DFT results

According to r2SCAN meta-GGA, In5GaAs2P4 (C2) has an average of the 4 shortest interatomic distances from the P site of 2.536 Å. According to DFT (PBEsol), ZrAgIn2 (P4/mmm) has a ρ × λ (directional average) of 17.12 10⁻¹⁶ Ω m², a resistivity–mean free path product in the basal plane of 19.63 10⁻¹⁶ Ω m², a ρ × λ parallel to the c axis of 13.63 10⁻¹⁶ Ω m², a νH of 0.285, a polycrystalline longitudinal elastic wave velocity vl of 4.374 km/s and a polycrystalline transverse sound velocity of 2.397 km/s. At the HSE12 level, Ta3ZrW2 (P4/mmm) (on the lattice of Ta3NbW2) (remark: without LO-TO splitting) shows a maximum zone-center phonon frequency (no LO-TO splitting) of 211 cm^-1. According to r2SCAN meta-GGA, Zr3Au (P4/mmm) has an elastic stiffness constant C13 of 100.0 GPa, an elastic stiffness constant C33 of 140.6 GPa, an elastic stiffness constant C44 of 69.62 GPa, a νH of 0.324, a polycrystalline longitudinal elastic wave velocity vl of 4.388 km/s and a polycrystalline transverse sound velocity of 2.239 km/s. According to r2SCAN+D3(BJ), Rb2GaScO4 (P2/m) has a calculated energy gap of 3.76 eV. At the r2SCAN meta-GGA level, La6InPb3 (Pmm2) (remark: doubtful: it relaxed to a cell whose proportions differ from the given one's by over 8%) shows a minimum optical phonon frequency ω_min at the Γ point (imaginary modes negative) of -26.48 cm^-1. At the HISS+SOC level, Na2NiSnTe4 (I-4) shows a calculated energy gap of 1.07 eV. According to TASK, Rb2NaInCl6 (Fm-3m) has a strong optical absorption onset E_onset at 10 μm⁻¹ of 5.890 eV, a reflectance at 589 nm of 4.944 %, an index of refraction n for 589 nm light of 1.572, an absorption index k at 589 nm of 0.000, an index of refraction n for 193 nm light of 1.574 and an absorption index k at 193 nm of 0.123. According to SevenNet-l3i5 (machine-learned potential), AgTlGeCl6 (P312) has a compression modulus of 17 GPa. According to HISS, Li3RhO4 (Cmmm) (remark: not the ground state) has a maximum spin magnetic moment on a single atom of 1.041 μ_B. At the SOGGA level, CuAlSe2 (P4_2/m) shows a mean atomic volume of 23.9 A^3/atom. Experiment gives CuAlSe2 (I-42d) a volume of 21.54 Å³/atom (diffraction). At the DFT-LDA level, TeCl3 (Cm) (pressure: 6 GPa) shows a calculated energy gap of 2.00 eV. According to r2SCAN meta-GGA, Tl2ZrCl4IBr (Cm) (+3% equibiaxial strain in (001)) has an energy relative to the unstrained structure of 4.115 meV per atom and an average in-plane stress (σxx + σyy)/2 (tensile > 0) of 0.633 GPa. According to PET-OMAD-S (machine-learned potential), La4Pt2Zn3Ag3 (Fmm2) (remark: doubtful: it relaxed to a cell whose proportions differ from the given one's by over 8%; without LO-TO splitting) has a maximum zone-center phonon frequency (no LO-TO splitting) of 180 cm^-1. According to optB88-vdW, IrPtAl2 (Fm-3m) has a mean atomic volume of 14.5 A^3/atom. At the SCAN+rVV10 level, zinc-blende CdSe (F-43m) shows a mean atomic volume of 28.4 A^3/atom. Experimentally, CdSe (P63mc) has a volume of 28.05 Å³/atom (diffraction).